Task: estimate the PET-OMat-S (machine-learned potential) result for monoclinic Sc2In2Al3As7 (Cm).
Answer: volume 20.9 Å³/atom

Q: What does r²SCAN give for MgIn2GeN4 (I-42m)?
A: The volume is 13.6 Å³/atom.

Task: estimate the r²SCAN result for rhombohedral Pb4SnSe2Te3 (R3m).
Answer: volume 32.1 Å³/atom

Task: estimate the MACE-MPA-0 (machine-learned potential) result for orthorhombic CdHg4SeTe4 (Imm2) ((001)-plane biaxial strain: -2%).
Answer: volume 35.1 Å³/atom

Q: What does SevenNet-l3i5 (machine-learned potential) give for monoclinic Y4AuAsSe2 (P2/m) (ε_[010] = -1.6%, uniaxial)?
A: The volume is 25.2 Å³/atom.

Task: estimate the r²SCAN result for orthorhombic BaSr3SeTe3 (Amm2) ((010)-plane biaxial strain: -1%).
Answer: volume 36.9 Å³/atom

Task: estimate the r²SCAN result for tetragonal lead molybdenum oxide (I41/amd).
Answer: volume 17.2 Å³/atom
Measurements on PbMoO4 (I41/a) find a volume of 14.88 Å³/atom (diffraction).

Q: What does SCAN+rVV10 give for CsRbSrH4 (Cmcm)?
A: The volume is 24.6 Å³/atom.

Q: What does PBEsol give for trigonal TaNb2SiC4 (P3m1) (P3m1 ordered phase, 30% dissimilar pairs)?
A: The volume is 13.0 Å³/atom.

Task: estimate the HSE06 result for Ag5Se2Cl (C2/m) (+2.4% biaxial strain in the (001) plane).
Answer: volume 23.1 Å³/atom

Task: estimate the HSE03 result for W2CoPtSi2 (R-3m).
Answer: volume 16.0 Å³/atom

Task: estimate the PET-MAD-S 1.6 (machine-learned potential) result for TcAuF6 (R-3).
Answer: volume 14.4 Å³/atom

Q: What does PET-OMat-S (machine-learned potential) give for Fe3Ir4Si (I4/mmm)?
A: The volume is 13.3 Å³/atom.

Task: estimate the SevenNet-l3i5 (machine-learned potential) result for orthorhombic Ga2GeSe5 (Cmcm).
Answer: volume 29.4 Å³/atom

Task: estimate the PBEsol result for Co5Ge3 (Cmmm).
Answer: volume 11.3 Å³/atom

Q: What does r²SCAN give for Pt5Al (P4/mmm)?
A: The volume is 14.9 Å³/atom.

Q: What does SOGGA give for cubic RuCoPtAl (F-43m)?
A: The volume is 13.2 Å³/atom.

Q: What does MACE-MPA-0 (machine-learned potential) give for tetragonal U2PtC2 (I4/mmm)?
A: The volume is 15.4 Å³/atom.

Q: What does r²SCAN give for tetragonal elemental silicon (P43212)?
A: The volume is 18.3 Å³/atom.
Experimentally, Si (Fd-3m) has a volume of 20.02 Å³/atom (298 K, diffraction).

Q: What does r2SCAN+D3(BJ) give for trigonal Ti2ZrS2Se4 (P3m1)?
A: The volume is 22.9 Å³/atom.

Task: estimate the CHGNet 0.3.0+D3(BJ) (machine-learned potential) result for layered hexagonal MgMoN2 ((0001)-plane biaxial strain: +3%).
Answer: volume 9.9 Å³/atom
Experiment gives unstrained MgMoN2 (P63/mmc) a volume of 9.68 Å³/atom (298 K, diffraction).

Task: estimate the r²SCAN result for cubic Zr3As4 (I-43d) (ε_[001] = -2.4%, uniaxial).
Answer: volume 19.2 Å³/atom

Task: estimate the rigid-ion Morse (force field) result for orthorhombic Sr4SiGeO8 (Cmmm).
Answer: volume 12.8 Å³/atom

Task: estimate the PBEsol result for IrRh7 (Fm-3m).
Answer: volume 13.6 Å³/atom

Task: estimate the HSE06 result for cubic Ag4PbBi (F-43m).
Answer: volume 22.0 Å³/atom

Q: What does r²SCAN give for TiNiSi4 (F222)?
A: The volume is 13.1 Å³/atom.

Q: What does HISS+SOC give for rhombohedral PtIn2GeO6 (R3) (ε_[0001] = +2.4%, uniaxial)?
A: The volume is 11.8 Å³/atom.

Task: estimate the SevenNet-l3i5 (machine-learned potential) result for orthorhombic Cd2Hg2S3Te (Pmmm).
Answer: volume 23.4 Å³/atom

Task: estimate the HSE06 result for cubic Pb3ZnS4 (P-43m).
Answer: volume 31.3 Å³/atom

Q: What does PET-OMat-S (machine-learned potential) give for hexagonal Zr12Al5InN6 (P-62m)?
A: The volume is 16.8 Å³/atom.

Task: estimate the r²SCAN result for trigonal In2TiF6 (P-3m1) (ε_[1-100] = +0.8%, uniaxial).
Answer: volume 16.0 Å³/atom

Q: What does MACE-MPA-0 (machine-learned potential) give for orthorhombic Li2TaNbO6 (Imm2)?
A: The volume is 12.9 Å³/atom.